Computed values

Q: What does Boltzmann equation in r2SCAN give for V₂SnO₆ (space group P4₂/mnm) (temperature: 300, grain: 20) (remark: without scattering by spins)?
A: The κl,avg (300 K, phonon BTE, r2SCAN) is 6.25 W/m·K, the lowest directional κL at 300 K (r2SCAN, phonon BTE) is 6.00 W/m·K, the κL anisotropy (max/min) at 300 K from the r²SCAN phonon BTE is 1.06 and the average lattice thermal conductivity at 300 K for a grain size of 20 nm (r2SCAN) is 3.74 W/m·K.

Q: What does Boltzmann equation in r2SCAN+rVV10 give for SnZrSe₄ (space group P-3m1) (temperature: 300) (remark: relaxed again to a c axis 9% shorter than its try's)?
A: The κl,avg (300 K, phonon BTE, r2SCAN) is 7.04 W/m·K, the lowest directional κL at 300 K (r2SCAN, phonon BTE) is 1.29 W/m·K, the κL anisotropy (max/min) at 300 K from the r²SCAN phonon BTE is 7.70, the mean relative phonon linewidth at 300 K (BTE, r2SCAN) is 1.71 % and the off-diagonal share of the lattice thermal conductivity at 300 K from r2SCAN Boltzmann transport is 1.55 %.

Q: What does Boltzmann equation in r2SCAN+rVV10 give for LaI₂Br (space group Cmc2₁) (temperature: 300)?
A: The κl,avg (300 K, phonon BTE, r2SCAN) is 1.14 W/m·K, the lowest directional κL at 300 K (r2SCAN+vdW) is 0.396 W/m·K, the κL anisotropy (max/min) at 300 K from the r²SCAN phonon BTE is 4.64, the mean relative phonon linewidth at 300 K (dispersion-corrected r2SCAN) is 2.9 % and the off-diagonal share of the lattice thermal conductivity at 300 K from r2SCAN Boltzmann transport is 7.66 %.

Q: What does Boltzmann equation in r2SCAN give for Al₂InP₃ (space group Cmc2₁) (temperature: 300)?
A: The κl,avg (300 K, phonon BTE, r2SCAN) is 27.33 W/m·K, the κ_lat along the lowest-conductivity axis (T = 300 K, r²SCAN) is 26.2 W/m·K, the κL anisotropy (max/min) at 300 K from the r²SCAN phonon BTE is 1.10, the mean relative phonon linewidth at 300 K (BTE, r2SCAN) is 0.50 % and the off-diagonal share of the lattice thermal conductivity at 300 K from r2SCAN Boltzmann transport is 0.00 %.

Q: What does Boltzmann equation in r2SCAN give for cadmium silicon phosphide chalcopyrite (temperature: 300, grain: 1)?
A: The κl,avg (300 K, phonon BTE, r2SCAN) is 12.99 W/m·K, the lowest directional κL at 300 K (r2SCAN, phonon BTE) is 12.22 W/m·K, the κL anisotropy (max/min) at 300 K from the r²SCAN phonon BTE is 1.09, the mean relative phonon linewidth at 300 K (BTE, r2SCAN) is 0.82 %, the off-diagonal share of the lattice thermal conductivity at 300 K from r2SCAN Boltzmann transport is 0.73 % and the r2SCAN-BTE mean phonon thermal conductivity κph at 300 K with 1 nm grains is 0.460 W/m·K.
When CdSiP2 (I-42d) is measured, the thermal conductivity is 13.6 W/(m K) (295 K).

Q: What does Boltzmann equation in r2SCAN+rVV10 give for Hg₃MgS₄ (space group I-42m) (temperature: 300)?
A: The κl,avg (300 K, phonon BTE, r2SCAN) is 0.43 W/m·K, the lowest directional κL at 300 K (r2SCAN, phonon BTE) is 0.37 W/m·K, the κL anisotropy (max/min) at 300 K from the r²SCAN phonon BTE is 1.26, the mean relative phonon linewidth at 300 K (BTE, r2SCAN) is 7.84 % and the off-diagonal share of the lattice thermal conductivity at 300 K from r2SCAN Boltzmann transport is 38.29 %.

Task: estimate the Boltzmann equation in r2SCAN result for Zn₂MgO₃ (space group Cmc2₁) (temperature: 300).
Answer: κl,avg (300 K, phonon BTE, r2SCAN) 26.07 W/m·K, lowest directional κL at 300 K (r2SCAN, phonon BTE) 23.52 W/m·K, κL anisotropy (max/min) at 300 K from the r²SCAN phonon BTE 1.28, mean phonon Γ/ω (r2SCAN, 300 K) 0.9 % and relative coherence contribution to the lattice thermal conductivity at 300 K (r2SCAN) 0.79 %

Q: What does Boltzmann equation in r2SCAN give for ZnSiAsP (space group Cc) (temperature: 300)?
A: The κl,avg (300 K, phonon BTE, r2SCAN) is 22.59 W/m·K, the lowest directional κL at 300 K (r2SCAN, phonon BTE) is 21.08 W/m·K, the κL anisotropy (max/min) at 300 K from the r²SCAN phonon BTE is 1.14, the mean phonon Γ/ω (r2SCAN, 300 K) is 0.7 % and the off-diagonal share of the lattice thermal conductivity at 300 K from r2SCAN Boltzmann transport is 0.30 %.

Q: What does Boltzmann equation in r2SCAN give for Al₅As₃S₃ (space group Cm) (temperature: 300, grain: 1)?
A: The κl,avg (300 K, phonon BTE, r2SCAN) is 20.58 W/m·K, the lowest directional κL at 300 K (r2SCAN, phonon BTE) is 18.15 W/m·K, the κL anisotropy (max/min) at 300 K from the r²SCAN phonon BTE is 1.24, the mean relative phonon linewidth at 300 K (BTE, r2SCAN) is 0.48 %, the off-diagonal share of the lattice thermal conductivity at 300 K from r2SCAN Boltzmann transport is 0.40 % and the r2SCAN-BTE mean phonon thermal conductivity κph at 300 K with 1 nm grains is 0.597 W/m·K.

Task: estimate the Boltzmann equation in r2SCAN+rVV10 result for Cd2ZnSe3 (space group Cmc21) (temperature: 300).
Answer: κl,avg (300 K, phonon BTE, r2SCAN) 4.49 W/m·K, lowest directional κL at 300 K (r2SCAN, phonon BTE) 4.30 W/m·K, κL anisotropy (max/min) at 300 K from the r²SCAN phonon BTE 1.08, mean relative phonon linewidth at 300 K (BTE, r2SCAN) 2.30 % and off-diagonal share of the lattice thermal conductivity at 300 K from r2SCAN Boltzmann transport 2.50 %
Measurements on Cd2ZnSe3 (alloy, P63mc) find a thermal conductivity of 2.449 W/(m K) (295 K, photopyroelectric diffusivity and effusivity).

Task: estimate the Boltzmann equation in r2SCAN+rVV10 result for InScTe₃ (space group R3m) (temperature: 300, grain: 20).
Answer: κl,avg (300 K, phonon BTE, r2SCAN) 4.38 W/m·K, lowest directional κL at 300 K (r2SCAN, phonon BTE) 1.46 W/m·K, κL anisotropy (max/min) at 300 K from the r²SCAN phonon BTE 3.99, mean relative phonon linewidth at 300 K (BTE, r2SCAN) 1.23 %, off-diagonal share of the lattice thermal conductivity at 300 K from r2SCAN Boltzmann transport 0.91 % and average lattice thermal conductivity at 300 K for a grain size of 20 nm (r2SCAN) 1.48 W/m·K

Task: estimate the Boltzmann equation in r2SCAN+rVV10 result for Zn₂MgSe₃ (space group Cmc2₁) (temperature: 300).
Answer: κl,avg (300 K, phonon BTE, r2SCAN) 11.88 W/m·K, lowest directional κL at 300 K (r2SCAN, phonon BTE) 11.07 W/m·K, κL anisotropy (max/min) at 300 K from the r²SCAN phonon BTE 1.16, mean relative phonon linewidth at 300 K (BTE, r2SCAN) 0.94 % and off-diagonal share of the lattice thermal conductivity at 300 K from r2SCAN Boltzmann transport 1.06 %
In experiments on Zn2MgSe3 (alloy, P63mc), the thermal conductivity is 2.287 W/(m K) (295 K, photopyroelectric calorimetry).

Q: What does Boltzmann equation in r2SCAN give for Zn₄CdS₅ (space group I-4) (temperature: 300)?
A: The κl,avg (300 K, phonon BTE, r2SCAN) is 14.13 W/m·K, the κ_lat along the lowest-conductivity axis (T = 300 K, r²SCAN) is 13.41 W/m·K, the lattice thermal conductivity anisotropy κ_max/κ_min at 300 K (r2SCAN) is 1.08, the mean phonon Γ/ω (r2SCAN, 300 K) is 1.5 % and the off-diagonal share of the lattice thermal conductivity at 300 K from r2SCAN Boltzmann transport is 1.04 %.

Q: What does Boltzmann equation in r2SCAN+rVV10 give for HgAg₂GeTe₄ (space group I-42m) (temperature: 300) (remark: without scattering by electrons)?
A: The κl,avg (300 K, phonon BTE, r2SCAN) is 0.53 W/m·K, the lowest directional κL at 300 K (r2SCAN, phonon BTE) is 0.51 W/m·K and the κL anisotropy (max/min) at 300 K from the r²SCAN phonon BTE is 1.05.

Task: estimate the Boltzmann equation in r2SCAN result for iron(III) tantalate (space group P2/c) (temperature: 300) (remark: without scattering by spins).
Answer: κl,avg (300 K, phonon BTE, r2SCAN) 7.88 W/m·K, lowest directional κL at 300 K (r2SCAN, phonon BTE) 5.53 W/m·K and κL anisotropy (max/min) at 300 K from the r²SCAN phonon BTE 1.72

Q: What does Boltzmann equation in r2SCAN+rVV10 give for Cd₃Mg₂Se₅ (space group Cmc2₁) (temperature: 300)?
A: The κl,avg (300 K, phonon BTE, r2SCAN) is 3.16 W/m·K, the lowest directional κL at 300 K (r2SCAN+vdW) is 2.76 W/m·K, the r2SCAN+rVV10 anisotropy ratio (max/min) of the lattice thermal conductivity at 300 K is 1.41, the mean relative phonon linewidth at 300 K (dispersion-corrected r2SCAN) is 1.6 % and the off-diagonal share of the lattice thermal conductivity at 300 K from r2SCAN Boltzmann transport is 4.43 %.

Task: estimate the Boltzmann equation in r2SCAN+rVV10 result for ZnBaCl₄ (space group I4₁/a) (temperature: 300).
Answer: κl,avg (300 K, phonon BTE, r2SCAN) 0.99 W/m·K, lowest directional κL at 300 K (r2SCAN+vdW) 0.84 W/m·K, r2SCAN+rVV10 anisotropy ratio (max/min) of the lattice thermal conductivity at 300 K 1.28, mean relative phonon linewidth at 300 K (dispersion-corrected r2SCAN) 4.6 % and off-diagonal share of the lattice thermal conductivity at 300 K from r2SCAN Boltzmann transport 20.00 %

Q: What does Boltzmann equation in r2SCAN+rVV10 give for CuAlSnS4 (space group P4122) (temperature: 300)?
A: The κl,avg (300 K, phonon BTE, r2SCAN) is 6.20 W/m·K, the lowest directional κL at 300 K (r2SCAN, phonon BTE) is 5.95 W/m·K, the κL anisotropy (max/min) at 300 K from the r²SCAN phonon BTE is 1.13, the mean relative phonon linewidth at 300 K (dispersion-corrected r2SCAN) is 2.1 % and the proportion of κ_lat due to interband phonon tunnelling at 300 K (r2SCAN with vdW interactions) is 4.82 %.

Task: estimate the Boltzmann equation in r2SCAN result for hexagonal Al₄SiC₄ (temperature: 300, grain: 1).
Answer: κl,avg (300 K, phonon BTE, r2SCAN) 28.25 W/m·K, lowest directional κL at 300 K (r2SCAN, phonon BTE) 20.23 W/m·K, κL anisotropy (max/min) at 300 K from the r²SCAN phonon BTE 1.59, mean relative phonon linewidth at 300 K (BTE, r2SCAN) 0.89 %, off-diagonal share of the lattice thermal conductivity at 300 K from r2SCAN Boltzmann transport 1.18 % and r2SCAN-BTE mean phonon thermal conductivity κph at 300 K with 1 nm grains 1.87 W/m·K

Task: estimate the Boltzmann equation in r2SCAN result for CdMgGe₂As₄ (space group I-4) (temperature: 300).
Answer: κl,avg (300 K, phonon BTE, r2SCAN) 8.78 W/m·K, lowest directional κL at 300 K (r2SCAN, phonon BTE) 8.40 W/m·K, κL anisotropy (max/min) at 300 K from the r²SCAN phonon BTE 1.07, mean relative phonon linewidth at 300 K (BTE, r2SCAN) 0.81 % and off-diagonal share of the lattice thermal conductivity at 300 K from r2SCAN Boltzmann transport 0.79 %

Q: What does Boltzmann equation in r2SCAN give for InZnAgTe₃ (space group I-42d) (temperature: 300)?
A: The κl,avg (300 K, phonon BTE, r2SCAN) is 2.20 W/m·K, the κ_lat along the lowest-conductivity axis (T = 300 K, r²SCAN) is 1.90 W/m·K, the lattice thermal conductivity anisotropy κ_max/κ_min at 300 K (r2SCAN) is 1.24, the mean phonon Γ/ω (r2SCAN, 300 K) is 2.5 % and the off-diagonal share of the lattice thermal conductivity at 300 K from r2SCAN Boltzmann transport is 6.76 %.

Q: What does Boltzmann equation in r2SCAN give for ZnAl2GeN4 (space group Pmn21) (temperature: 300)?
A: The κl,avg (300 K, phonon BTE, r2SCAN) is 70.17 W/m·K, the lowest directional κL at 300 K (r2SCAN, phonon BTE) is 63.19 W/m·K, the κL anisotropy (max/min) at 300 K from the r²SCAN phonon BTE is 1.17, the mean relative phonon linewidth at 300 K (BTE, r2SCAN) is 0.44 % and the off-diagonal share of the lattice thermal conductivity at 300 K from r2SCAN Boltzmann transport is 0.21 %.

Q: What does Boltzmann equation in r2SCAN+D4 give for Ge₂Te₃ (space group P-31m) (remark: without scattering by electrons)?
A: The κl,avg (300 K, phonon BTE, r2SCAN) is 1.83 W/m·K, the lowest directional κL at 300 K (r2SCAN, phonon BTE) is 0.83 W/m·K and the r2SCAN+rVV10 anisotropy ratio (max/min) of the lattice thermal conductivity at 300 K is 2.81.

Task: estimate the Boltzmann equation in r2SCAN result for Na3Zn2SbO6 (space group C2/m) (temperature: 300).
Answer: κl,avg (300 K, phonon BTE, r2SCAN) 5.12 W/m·K, lowest directional κL at 300 K (r2SCAN, phonon BTE) 4.13 W/m·K, κL anisotropy (max/min) at 300 K from the r²SCAN phonon BTE 1.38, mean phonon Γ/ω (r2SCAN, 300 K) 3.2 % and relative coherence contribution to the lattice thermal conductivity at 300 K (r2SCAN) 8.27 %